Calculated properties

According to GW (G0W0@r2SCAN), MgSO4·H2O (C2/c) has a calculated lowest direct bandgap of 9.62 eV, a quasi-particle pole strength at the valence band top of 0.82 and a renormalisation factor Z at the conduction-band minimum of 0.88. At the HSE06 level, Ca2CdAs2 (Cmc21) shows a calculated lowest direct bandgap of 1.63 eV and a calculated band gap with SOC of 1.58 eV. In experiments on it, the band gap is 1.0 eV (UV/vis absorption). At the r2SCAN level, VYNaO4F (C2/m) shows a calculated lowest direct bandgap of 4.01 eV. According to HSE06, Tl2ReBr2F4 (C2/m) has a calculated lowest direct bandgap of 3.22 eV. According to HSE06, TmGdCl6 (C2) (remark: 4f levels left out) has a calculated lowest direct bandgap of 5.94 eV. According to HSE06, HgBaCs2F6 (Fm-3m) has a calculated lowest direct bandgap of 5.71 eV, a calculated band gap with SOC of 5.02 eV and a calculated minimum direct band gap with spin-orbit coupling of 5.59 eV. At the r2SCAN+rVV10 level, C23H13NO2 (P21/m) shows a calculated lowest direct bandgap of 1.71 eV. According to HSE06, thallium hexafluorophosphate (R-3) has a calculated lowest direct bandgap of 7.42 eV, a calculated band gap with SOC of 7.03 eV and a calculated minimum direct band gap with spin-orbit coupling of 7.09 eV.